With MACE-MPA-0 (machine-learned potential), we obtain for Al6P5As [No. 156] a K0 of 94 GPa.
Calculations on α-quartz SiO2 [No. 154] (-3% isotropic strain within the (0001) plane) with revPBE (remark: without LO-TO splitting) yield a highest optical phonon frequency at Γ of 1096 cm⁻¹. Experimentally, unstrained SiO2 (P3221) has a highest zone-centre phonon of 1157 cm⁻¹ (1.5 K, infrared reflectivity fit).
With r²SCAN, we obtain for CaZnO2 [R-3m] (remark: doubtful) a hole effective mass (harmonic mean over directions) of 1.018 mₑ.
With PBEsol, we obtain for the Ru-Co-Ni compound Ru3Co2Ni3 [No. 115] (with the lattice vectors of Fe3Co2Ni3) a density of states N(E) averaged over approximately EF ± 0.2 eV of 1.371 states/eV per atom, a spin polarization ratio near the Fermi energy of -22.51 % and a maximum spin magnetic moment on a single atom of 0.925 μB.
Calculations on AlB2-type NbB2 [P6/mmm] with LDA yield a density of states N(E) averaged over approximately EF ± 0.2 eV of 0.319 states/eV per atom and a Fermi-surface average of vF of 8.551 10⁵ m/s.
Calculations on BaFI [No. 129] (with the lattice vectors of BaFBr) with HSE06@PBE yield a calculated Eg^dir of 4.370 eV.
With HSE06, we obtain for the yttrium aluminum oxide YAlO3 [No. 155] a calculated bandgap energy of 5.79 eV.
Calculations on ordered CdS0.6Se0.4 [No. 160] (uniaxial [0001] strain of +1.5%) with PBE+D4 yield an effective mass of electrons of 0.09 mₑ.
Calculations on ZrSiC2 [No. 156] with SevenNet-0 (machine-learned potential) yield a lowest optical-branch frequency at the BZ center (negative for an imaginary mode) of 63.18 cm⁻¹.
Calculations on tetragonal NbRu (at a pressure of 15 GPa) with PBEsol yield a volume per atom of 14.6 Å³ per atom. Measurements on NbRu (P4/mmm) at ambient pressure find a volume of 15.21 Å³/atom (diffraction).
Calculations on IrNi2Si6 [Immm] with optB86b-vdW yield a calculated bandgap energy of 0.00 eV.
With PW91, we obtain for the Mn-Co compound MnCo2 [No. 164] (at a pressure of 2.5 GPa) (remark: without LO-TO splitting) a highest optical phonon frequency at Γ of 305 cm⁻¹.
With PBEsol, we obtain for the Mn-Co-Ni compound MnCoNi6 [No. 123] ((001) plane strained biaxially by +1.6%, remaining dimensions unchanged) (remark: doubtful) an E(ε) − E(0) of 7.455 meV/atom.
Calculations on PX-phase PbTiO3 (+3.6% isotropic strain within the (001) plane) with PW91 yield a calculated Eg^dir of 2.405 eV.
With PBE, we obtain for the Pd-Fe compound PdFe [No. 221] (with the lattice vectors of CoFe) (remark: without LO-TO splitting) a highest optical phonon frequency at Γ of 262 cm⁻¹.
Calculations on ordered In0.5Ga0.25Al0.25Sb [No. 25] with LDA yield a Voigt–Reuss–Hill shear modulus of 27.09 GPa, an isotropic Young's modulus in the Voigt–Reuss–Hill (VRH) scheme of 69.08 GPa, a Poisson's ratio (Hill) of 0.275, an empirically predicted hardness HV of 4.090 GPa and a polycrystalline longitudinal elastic wave velocity vl of 3.990 km s⁻¹.
Calculations on cubic perovskite CaHfO3 [No. 221] (at a pressure of 6 GPa) with GW (G₀W₀@LDA) yield a calculated bandgap energy of 5.80 eV.
With PBE, we obtain for the zirconium palladium silicide ZrPdSi2 [No. 31] a ΔEf of -0.64 eV atom⁻¹.
With PET-OMat-S (machine-learned potential), we obtain for the strontium mercury tin sulfide Sr4HgSnS6 [No. 164] a ΔEf of -1.47 eV atom⁻¹.
With PBEsol, we obtain for ordered Cd0.5Zn0.5Te [No. 166] a ΔEf of -0.20 eV atom⁻¹.
With MACE-MPA-0 (machine-learned potential), we obtain for the lanthanum lead hafnium oxide La2PbHfO6 [No. 123] (remark: without LO-TO splitting) a highest optical phonon frequency at Γ of 735 cm⁻¹.
Calculations on NaSnN [P63mc] with HSE06 yield a calculated bandgap energy of 1.80 eV.
Calculations on the molybdenum vanadium selenide MoV3Se8 [No. 12] with LDA yield a density of states N(E) averaged over approximately EF ± 0.4 eV of 0.726 states/eV per atom, a spin polarization ratio near the Fermi energy of 5.19 % and a maximum spin magnetic moment on a single atom of 0.930 μB.
With PBE, we obtain for an atomically thin sheet of ordered TaVSe1.5S0.5Te2 a magnetic moment of 0.31 μ_B/atom.